sodium magnesium arsenide (NaMgAs) in P4/nmm, #129 (pressure: 2 GPa) was studied in PBEsol, where its volume per atom equals 21.6 Å³/atom. When NaMgAs (P4/nmm) at ambient pressure is measured, the volume is 23.18 Å³/atom (diffraction). Within rev-vdW-DF2, orthorhombic germanium(II) selenide is found to have a volume per atom of 23.6 Å³/atom. Experiment gives it a volume of 22.57 Å³/atom (diffraction). the Ni-Pt-Cu-Al compound Ni2PtCuAl2 in P-4m2, #115 was studied in TPSS, where its computed band-gap energy equals 0.00 eV. Within PBEsol, TiZrMo4 in F-43m (at 10 GPa) is found to have an a-axis length of 7.327 Å, a D_calc of 8.828 g/cc, a mean nearest-neighbour (NN) spacing of 2.738 Å and an average Ti-site bond length (16 nearest neighbors) of 3.071 Å. Nb3Ir3SnGeSi2 in Pm, #6 was studied in PET-OMat-S (machine-learned potential), where its G_VRH equals 33.97 GPa, its E_Hill equals 95.57 GPa, its Voigt-Reuss-Hill Poisson ratio ν_VRH equals 0.407, its polycrystalline P-wave velocity equals 4.558 km s⁻¹, its shear sound speed (polycrystalline) equals 1.807 km s⁻¹ and its Debye temperature from elastic constants equals 234.3 K. GaAl3N4 in Cm (Cm order with 46% unlike pairs) was studied in WC (remark: doubtful: it includes the strain energy of another functional's geometry), where its ΔE vs. Pm order equals -0.923 meV per atom. BaSnO2 in P4mm was studied in LDA, where its min. optical phonon freq. at Γ (imag. as negative) equals 126.4 cm⁻¹. iron palladium silicide (FePdSi4) in R-3m, #166 (biaxially strained by -1.5% in the (0001) plane) was studied in PBEsol, where its density of states within about 0.2 eV of the Fermi energy equals 0.341 states/eV per atom, its strain energy per atom equals 4.138 meV per atom and its average in-plane stress (tensile positive) equals -3.703 GPa. Within PBEsol, the Rh-Co compound RhCo in P3m1, #156 is found to have a density of states within about 0.4 eV of the Fermi energy of 1.244 states/eV per atom, a spin polarization around the Fermi energy of -6.34 % and a maximum site-projected spin moment of 1.844 μ_B. magnesium manganese oxide (MgMn4O8) in F-43m, #216 was studied in revPBE (remark: doubtful: it includes the strain energy of another functional's geometry), where its ΔHf equals -1.73 eV atom⁻¹. Within PBEsol, Sr2RuTaO6 in P4/mmm is found to have a density of states within about 0.2 eV of the Fermi energy of 0.278 states/eV per atom, a spin polarization around the Fermi energy of -31.38 % and a maximum site-projected spin moment of 0.754 μ_B. titanium ruthenium telluride (TiRuTe) in F-43m, #216 was studied in PET-OMAD-S (machine-learned potential), where its volume per atom equals 18.7 Å³/atom. cubic perovskite yttrium monoaluminate (pressure: 20 GPa) was studied in r2SCAN, where its volume per atom equals 9.2 Å³/atom. When YAlO3 (P63/mmc) at ambient pressure is measured, the volume is 12.34 Å³/atom (diffraction). TaNb3C2N2 in I4/mmm (-1.5% biaxial strain in the (001) plane) was studied in PBEsol, where its min. optical phonon freq. at Γ (imag. as negative) equals 87.23 cm⁻¹. magnesium cobalt telluride (MgCoTe4) in P21/c, #14 was studied in PBEsol, where its total magnetic moment per atom equals 0.12 μ_B/atom. lead(II) zirconate in P4mm, #99 was studied in LDA, where its harmonic average of the effective mass of holes over crystal directions equals 0.541 mₑ. Within PBE, AgInPCl in P-6m2, #187 is found to have a density of states within about 0.2 eV of the Fermi energy of 0.545 states/eV per atom and a ⟨vF⟩ of 5.095 10⁵ m/s. Within PBEsol, ordered In0.5Ga0.5N in P3m1, #156 (biaxially strained by +1.5% in the (0001) plane) is found to have an a-axis length of 3.404 Å, a cell parameter along the c axis of 16.35 Å, a D_calc of 6.452 g/cc, a mean nearest-neighbour (NN) spacing of 2.013 Å, a shortest bond length from Ga to its first coordination sphere of 1.928 Å and a longest center-to-vertex distance in the Ga coordination polyhedron of 2.046 Å. Within optB88-vdW, TaNb3Se8 in P2/m is found to have a computed band-gap energy of 0.00 eV. B2Te5 in I4/m, #87 was studied in rev-vdW-DF2, where its ΔHf equals 0.24 eV atom⁻¹. Within PBEsol, BiRuO3 in R3c (-1.5% biaxial strain in the (0001) plane) is found to have an εzz (z normal to the (0001) plane) of 1.873 %. Within PBEsol, Ba2ZrTiO6 in P4/mmm (+1.5% biaxial strain in the (001) plane) (remark: doubtful) is found to have a harmonic average of the effective mass of holes over crystal directions of 1.206 mₑ. Within r2SCAN, zincblende boron monophosphide in F-43m, #216 is found to have a ΔHf of -0.49 eV atom⁻¹. In experiments on BP (F-43m), the formation enthalpy is -115 kJ/mol (give or take 0.024, from β-rhombohedral boron and white phosphorus, at 298 K, by fluorine combustion calorimetry). Sr3FeIrO6 in R-3c was studied in PBE, where its total magnetic moment per atom equals 0.45 μ_B/atom.